First-principles data

crystal  space group  case  measured  method  remark  result
Hf₃Ta₃C₄  P3m1, trigonal  -  -  MACE-MPA-0 (machine-learned potential)  -  frequency of the lowest Γ-point optical mode (negative values denote imaginary frequencies) -48.91 cm⁻¹
MnCo  Pm-3m  -  -  vdW-DF-cx  -  bulk modulus B0 214 GPa
Sc₂GeSiO₇  Cm, monoclinic  -  -  mBJ  doubtful  direction-averaged hole mass mh (harmonic mean) 3.687 mₑ
Li₂VNbO₆  R3̄, rhombohedral  -  -  SevenNet-l3i5 (machine-learned potential)  -  frequency of the lowest Γ-point optical mode (negative values denote imaginary frequencies) -237.1 cm⁻¹
LaYAl2O6  P4/mmm  -  -  SevenNet-0 (machine-learned potential)  -  E_f -3.3 eV atom⁻¹
TiCoCuAg  P4mm, tetragonal  -  -  PET-OMat-S (machine-learned potential)  -  elastic stiffness constant C44 62.80 GPa; Hill-averaged Poisson ratio 0.370
MgSi₃  P6̄m2, hexagonal  -  -  rSCAN  -  density of electronic states g(E) within roughly 0.2 eV on either side of the Fermi level 0.407 states/eV per atom
Li₂HOI  Pnma, orthorhombic  -  volume = 19.12 Å³/atom (diffraction)  RPBE  -  average volume per atom 21 Å3/atom
SrHg  Pm3̄m, cubic  -  a = 3.953 Å (Guinier powder X-ray diffraction)  DFT-PBEsol  -  density 7.854 g/cm³; lattice constant a 3.935 angstrom
V4InC3  P63/mmc  -  -  PW91  -  density of electronic states g(E) within roughly 0.4 eV on either side of the Fermi level 0.464 states/eV per atom
pyrochlore lanthanum dititanate  -  (001)-plane biaxial strain: -1%  unstrained La2Ti2O7 (P21): density = 5.6 g/cm³  DFT-PBEsol  -  density 5.857 g/cm³; ⟨dNN⟩ 2.045 angstrom; d_min(Ti–first shell) 1.966 angstrom; longest Ti bond length in the first coordination shell 1.980 angstrom; lattice strain perpendicular to the (001) planes 0.890 %
CaMg  Pm-3m  -  -  MS2  -  density of electronic states g(E) within roughly 0.4 eV on either side of the Fermi level 0.798 states/eV per atom